Calculated properties

1. Ni3Fe [I4/mmm]: PBEsol volume 10.6 Å³ per atom; vs experiment: Ni3Fe (Pm-3m): volume 11.14 Å³/atom (diffraction)
2. BaSrZn2Ge2 [P-6m2]: LAK density of states within about 0.2 eV of the Fermi level 0.261 states/eV per atom
3. CrFeCl4 [Cm], +2.4% biaxial strain in the (001) plane: r2SCAN+rVV10 computed band gap 0.00 eV
4. SnSi3O8 [Cmmm], Cmmm order: PBEsol lattice constant a 6.039 Å, lattice constant b 6.221 Å, lattice constant c 5.673 Å, density 5.156 g/cm³, mean distance to the nearest neighbour 1.809 Å
5. HfNbIr2O8 [C2/m]: SevenNet-0 (machine-learned potential) formation energy -1.89 eV per atom
6. ZrMo3N4 [P-3m1]: PBEsol (remark: without LO-TO splitting) highest zone-center phonon 606 cm⁻¹
7. ScInN2 [P3m1], +1.2% biaxial strain in the (0001) plane: PBEsol computed smallest direct gap 1.269 eV
8. Sr2TiRuO6 [P4/mmm], -2.4% biaxial strain in the (100) plane: PET-OMat-S (machine-learned potential) energy relative to the unstrained cell 15.22 meV/atom, mean in-plane stress, positive in tension -8.646 GPa
9. AlP, two-dimensional (2D) nanosheet: r²SCAN ionization energy 5.55 eV
10. TiCrN [P3m1]: WC (remark: doubtful: it includes the strain energy of another functional's geometry) formation energy -0.96 eV per atom
11. Cd3HgSe4 [P3m1]: PET-OMAD-S (machine-learned potential) volume 28.3 Å³ per atom
12. In3NPAs [Cm]: PBE volume 23.4 Å³ per atom
13. InGaO3 [Cm], +1.2% biaxial strain in the (001) plane: PBEsol longest distance from In to its first shell of neighbours 2.205 Å, strain normal to the (001) plane -0.575 %
14. ScPb2TaO6 [Pmm2], -1% uniaxial strain along [100]: PBE electron effective mass 0.35 electron masses
15. ScGa2AlO6 [Cm]: PBE formation energy -2.44 eV per atom
16. ZnTi2P2Cl2 [Cm]: PBE volume 20.4 Å³ per atom
17. TaNb3Co8 [R3m], -3% biaxial strain in the (0001) plane: PBEsol strain normal to the (0001) plane 2.332 %
18. WFeCo3Cu3 [P-4m2]: PBE density of states within about 0.2 eV of the Fermi level 0.958 states/eV per atom, spin polarisation near the Fermi level -34.74 %, largest spin moment on one atom 2.753 μB
19. β-CuCl, +3% biaxial strain in the (0001) plane: PET-OMat-S (machine-learned potential) volume 20.3 Å³ per atom; vs experiment: unstrained CuCl (P63mc): volume 21.25 Å³/atom (diffraction)
20. In3GaPAs3 [R3m], +3% uniaxial strain along [11-20]: PBEsol (remark: doubtful: the gap is so narrow that the bands may be crossed or inverted) computed band gap 0.05 eV
21. TiCoGa5 [P4/mmm]: MACE-MPA-0 (machine-learned potential) formation energy -0.36 eV per atom
22. PbCdS2 [Cm], at 1 GPa: LAK computed band gap 0.19 eV
23. ScAlO3 [R3c]: SevenNet-l3i5 (machine-learned potential) (remark: without LO-TO splitting) highest zone-center phonon 683 cm⁻¹
24. In8Se5S3 [Cm]: r2SCAN+D3(BJ) formation energy -0.69 eV per atom